| formula | symmetry | case | theory | remark | result | experiment |
|---|---|---|---|---|---|---|
| MgS<sub>3</sub>Zn<sub>2</sub> | Imm2 | - | PBEsol | without LO-TO splitting | maximum zone-center phonon frequency (no LO-TO splitting) 360 1/cm | - |
| GeNiRuSiSr | C222<sub>1</sub> | - | PET-OMat-S (machine-learned potential) | - | formation energy from the elements -0.6 eV/atom | - |
| CsLi<sub>2</sub>RbSe<sub>4</sub>Ti | P2 | - | HSE06 | - | formation energy from the elements -1.4 eV/atom | - |
| CNP<sub>2</sub>V<sub>4</sub> | P-3m1 | - | HSE12 | - | theoretical energy band gap 0.0 eV | - |
| BiGaO<sub>3</sub> | Pcca | - | r²SCAN | - | theoretical direct gap E<sub>g</sub>,dir 2.470 eV | - |
| AuBiCa<sub>2</sub> | Fm-3m | (001) biaxial strain, ε<sub>∥</sub> = -2.25%, ε<sub>⊥</sub> = 0 | PET-OMat-S (machine-learned potential) | - | lowest zone-centre optic mode frequency (negative when imaginary) 45.44 1/cm | - |
| Br<sub>2</sub>Li<sub>5</sub>N | Immm | - | HISS | - | theoretical energy band gap 3.8 eV | - |
| perovskite potassium tantalate | - | - | LDA | doubtful | lowest zone-centre optic mode frequency (negative when imaginary) 114.0 1/cm | - |
| LiNaSe<sub>4</sub>SnZn | Pc | at the lattice parameters of NaLiZnGeSe<sub>4</sub> | r²SCAN | - | lowest zone-centre optic mode frequency (negative when imaginary) 36.01 1/cm; ⟨ε<sub>∞</sub>⟩ 5.189; directionally averaged long-wavelength refractive index 2.278 | - |
| CdMgO<sub>4</sub>Zn<sub>2</sub> | Pmm2 | - | OFR2 | doubtful | harmonic average of the effective mass of holes over crystal directions 0.559 m_0 | - |
| Rb3TlCl4 | I4/mmm | - | BLYP | - | theoretical direct gap E<sub>g</sub>,dir 3.921 eV | - |
| CuRbTe | P-6m2 | at the lattice parameters of KCuTe | SCAN | - | theoretical energy band gap 0.9 eV | - |
| BeNa<sub>2</sub>S<sub>4</sub>Sn | I-4 | - | PBEsol | - | lowest zone-centre optic mode frequency (negative when imaginary) 85.84 1/cm; ⟨ε<sub>∞</sub>⟩ 5.031; directionally averaged long-wavelength refractive index 2.243; birefringence Δn (n<sub>e</sub> − n<sub>o</sub>) 0.017 | - |
| BSe (boron monoselenide) | R-3m | - | r2SCAN+D3(BJ) | - | cell volume per atom 16 Å3/atom | - |
| InAs (indium arsenide) | Cmc2<sub>1</sub> | - | GFN1-xTB (tight binding) | - | cell volume per atom 28 Å3/atom | InAs (F-43m): volume 27.79 Å³/atom (diffraction) |
| Ca3In2Ga | Cmmm | - | HSE06 | - | bulk modulus 36 GPa | - |